Q: What does HSE06 give for the (11-20) surface of Al5As4Sb (R3m) (4.1 Å film)?
A: The electron affinity is 3.52 eV.

Q: What does r²SCAN give for a neutral Li interstitial in SiO2 (P6322) (36-atom cell) (remark: doubtful)?
A: The net spin moment of the cell is 0.333 μB and the largest spin moment on one atom is 0.018 μB.

Task: estimate the r²SCAN result for a potassium iodide(110) slab (Pm3̄m) (thickness t = 15.4 Å) (remark: doubtful: it includes the strain energy of another functional's geometry).
Answer: surface energy 0.16 J/m2
Measurements on KI (Fm-3m) find a surface energy of 0.139 J/m² ((001) face, extrapolated to 0 K, cleavage or contact angle).

Task: estimate the r²SCAN result for beta-MgCl2 (P-3m1) (remark: doubtful: it includes the strain energy of another functional's geometry).
Answer: formation energy -2.15 eV/atom
In experiments on MgCl2 (R-3m), the formation enthalpy is -640 kJ/mol (298 K, thermochemical tables).

Q: What does HSE06 give for a two-dimensional crystal of magnesium metatitanate?
A: The calculated band gap is 5.10 eV.

Task: estimate the BLYP+D3 result for Sn substituting for Sb in a sheet of BiSbSeTe2 (1 in 4) (remark: doubtful).
Answer: net spin moment of the cell 0.295 μB and largest spin moment on one atom 0.048 μB

Q: What does PBEsol give for a C49 titanium disilicide(001) slab (thickness t = 7.1 Å)?
A: The mean distance to the nearest neighbour is 2.453 Å, the distance between the film's outermost nuclei is 5.529 Å and the shortest distance between two atoms is 2.368 Å.

Q: What does PBEsol give for a neutral N vacancy (V_{N}) (next to 6 Ti) in Hf₂Ti₂CN₃ (R3̄m) (32-atom supercell, referenced to the pure elements) (remark: doubtful: it includes the strain energy of another functional's geometry)?
A: The formation energy is 3.13 eV.

Task: estimate the MACE-MPA-0 (machine-learned potential) result for a neutral Ge antisite on the Sn site (Ge_{Sn}) in ordered Sn₀.₂₅Ge₀.₁₂₅Si₀.₆₂₅ (Cmm2) (32-atom supercell, referenced to the pure elements).
Answer: formation energy -0.23 eV

Q: What does PBEsol give for RbNaS₃ (Cmc2₁)?
A: The static dielectric constant is 7.5.

Q: What does HSE06@PBE give for a wurtzite boron nitride(101̄0) slab (thickness t = 6.6 Å)?
A: The calculated band gap is 5.46 eV.
When bulk BN (hexagonal, P63/mmc) is measured, the band gap is 6.0 eV.

Task: estimate the PBEsol result for neutral F in an interstitial position (Fᵢ) in vanadium dioxide (Pnma) (supercell of 24 atoms).
Answer: largest shift of a host atom 0.953 Å

Task: estimate the r²SCAN result for a Ni dopant on a Ga site (Ni_{Ga}) in CdZnGa₄O₈ (F4̄3m) (on 1 of 8 sublattice sites).
Answer: net spin moment of the cell 1 μB and largest spin moment on one atom 0.913 μB

Q: What does LDA give for a Zr dopant on a Nb site (Zr_{Nb}) in NbCo₂Ni (P4/mmm) (x_Zr = 25%)?
A: The density of states within about 0.4 eV of the Fermi level is 0.903 states/eV per atom, the net spin moment of the cell is 3.574 μB and the largest spin moment on one atom is 0.435 μB.

Q: What does SevenNet-0+D3(BJ) (machine-learned potential) give for MgGeBr₆ (R3)?
A: The lowest optical phonon at the zone centre (negative if imaginary) is 51.43 cm⁻¹.

Task: estimate the PBE result for a neutral O vacancy (V_{O}) (next to 1 Ga and 2 Si) in Ga₂Al₂SiO₈ (C2/m) (26-atom supercell, referenced to the pure elements) (remark: doubtful: it includes the strain energy of another functional's geometry).
Answer: formation energy 4.37 eV

Task: estimate the PBE result for Al₄P₃N (P4̄3m).
Answer: volume 17.9 Å³/atom

Q: What does r²SCAN give for a Si₅CGe₄(100) slab (Imm2) (thickness t = 3.7 Å)?
A: The calculated smallest direct gap is 1.168 eV.

Task: estimate the r²SCAN result for Sb substituting for Si (next to 4 Si) in SiGe (P-3m1) (1 in 16).
Answer: lattice constant a 3.942 Å, lattice constant c 12.94 Å, mean distance from the doped site to its 4 nearest neighbours 2.592 Å and change in volume per atom 1.980 %

Task: estimate the PBE+D3(BJ) result for W₂HfSnS₈ (Pmm2).
Answer: mean distance from Hf to its 6 nearest neighbours 2.549 Å

Q: What does PBEsol give for a neutral Ru vacancy (V_{Ru}) in RuCo₃Si₄ (R3) (supercell of 32 atoms) (remark: doubtful)?
A: The density of states within about 0.4 eV of the Fermi level is 0.472 states/eV per atom and the spin polarisation near the Fermi level is -8.75 %.

Q: What does LDA give for a neutral Zn vacancy (V_{Zn}) in zinc-blende ZnS (F4̄3m) (supercell of 32 atoms) (remark: doubtful: the moment doesn't fit the electron count, so bands are partly filled on this k-mesh)?
A: The net spin moment of the cell is 0.834 μB and the largest spin moment on one atom is 0.129 μB.

Task: estimate the PBEsol result for Al4P3As (R3m).
Answer: formation energy -0.53 eV/atom

Q: What does PBEsol give for a rock-salt hafnium mononitride(001) slab (thickness t = 13.5 Å)?
A: The density of states within about 0.2 eV of the Fermi level is 0.274 states/eV per atom.

Q: What does r²SCAN give for a neutral C interstitial in TaHf5CN5 (P3m1) (36-atom cell, from the pure elements) (remark: doubtful)?
A: The formation energy is 3.37 eV.

Q: What does PBEsol give for the (100) surface of IrSbTe (Pca21) (12.8 Å film)?
A: The electron affinity is 4.68 eV.

Task: estimate the PBEsol result for a SrCaCu₂Sb₂(112̄0) slab (P3̄m1) (thickness t = 4.5 Å).
Answer: ionization energy 4.01 eV

Q: What does BLYP give for a neutral F vacancy (next to 1 Na and 1 Zr) in Na3ZrF8 (Cmcm) (24-atom cell)?
A: The calculated widest gap near the Fermi level is 4.777 eV and the calculated gap between filled and empty levels is 0.142 eV.

Task: estimate the r²SCAN result for ZrTi₂GeO₈ (Pm).
Answer: lattice constant a 5.993 Å, lattice constant b 3.782 Å and lattice constant c 9.088 Å

Task: estimate the GW (G0W0@PBE) result for NaLiZrMoO₆ (R3).
Answer: calculated band gap 3.88 eV

Task: estimate the LDA result for a two-dimensional crystal of GeCr₂SiSe₆ (remark: doubtful).
Answer: ionization energy 5.82 eV

Q: What does PBEsol give for neutral B in an interstitial position (Bᵢ) in WGeSi (I4mm) (supercell of 27 atoms)?
A: The density of states within about 0.4 eV of the Fermi level is 0.232 states/eV per atom.